| formula | space group | case | method | remark | result | experiment |
|---|---|---|---|---|---|---|
| alpha-Cd$_{3}$P$_{2}$ | P4$_{2}$/nmc, #137 | - | vdW-DF3-opt2 | - | calculated bandgap energy 0.00 eV | band gap = 0.5 eV (tetragonal, approximate value) |
| hambergite (Be$_{2}$(BO$_{3}$)(OH)) | - | - | RPBE | - | ε(0) 4.8 | - |
| tetragonal MgF$_{2}$ | - | - | r²SCANh | - | cell parameter a 4.609 angstrom; lattice parameter c 3.038 angstrom | a = 4.64, c = 3.06 Å (rutile) |
| Sm$_{2}$Mn$_{3}$Sb$_{4}$S$_{12}$ | C2/m, #12 | - | r2SCAN | 4f moments left out | spin moment at the Mn site 4.25 Bohr magnetons | - |
| antifluorite Na$_{2}$Te | - | - | HSE06 | - | ΔE$_{f}$ -1.05 eV per atom | formation enthalpy = -84 kcal/mol, or -1.21 eV/atom (298 K) |
| antifluorite Li$_{2}$O | - | structure from r2SCAN relaxation | LC-ωPBE | - | calculated lowest direct bandgap 12.67 eV | - |
| C1b MnNiSb | - | - | vdW-DF3-opt2 | - | v$_{L}$ 4.90 km s⁻¹; transverse sound velocity v$_{t}$ 2.55 km s⁻¹; Debye temp. 332 K | Debye temperature = 312 K (bulk, from wave vector dependent scattering, inelastic neutron scattering) |
| EuIrGe$_{3}$ (europium iridium germanide) | I4mm, #107 | - | PBE+D3 | - | spin moment at the Eu site 6.68 Bohr magnetons | - |
| chalcopyrite ZnGeAs$_{2}$ | - | structure from r2SCAN relaxation | G0W0@HSE06 | - | calculated lowest direct bandgap 1.23 eV | band gap = 1.15 eV (chalcopyrite, at Γ) |
| Heusler Ru$_{2}$HfSn | Fm$\bar{3}$m, #225 | - | PBEsol | - | average volume per atom 16.1 Å³ per atom | - |
| CdCl2-type NiCl$_{2}$ | - | - | RPBE | it relaxed far from the starting structure | spin moment at the Ni site 1.51 Bohr magnetons | ordered moment = 2.11 μB (CdCl2 type, for Ni) |
| hexagonal perovskite Ba$_{5}$Nb$_{4}$O$_{15}$ | - | - | rVV10 | - | cell parameter a 5.860 angstrom; lattice parameter c 11.895 angstrom | a = 5.788, c = 11.778 Å (5H) |
| BaSm2CuO5 | Pnma | - | BLYP | 4f moments left out | spin moment at the Cu site 0.53 Bohr magnetons | - |
| orthorhombic Sb2Se3 | Pnma | - | HSEsol | - | cell parameter a 11.945 angstrom; b 3.947 angstrom; lattice parameter c 11.514 angstrom | a = 11.741, b = 3.962, c = 11.585 Å (orthorhombic, 40 K, Pnma setting, powder XRD, on the paper's own axes) |
| BiTeI | P3m1, #156 | - | PET-MAD, harmonic, on a structure that the potential relaxed and DFT didn't | without LO-TO splitting | ω$_{max}$(Γ) 150 cm-1 | highest zone-centre phonon = 150 cm⁻¹ (trigonal layered ambient-pressure phase, single crystal, polarised Raman spectroscopy) |
| TmZn | Pm-3m | - | LAK | - | cell parameter a 3.549 angstrom | a = 3.515 Å (CsCl type, X-ray powder diffraction) |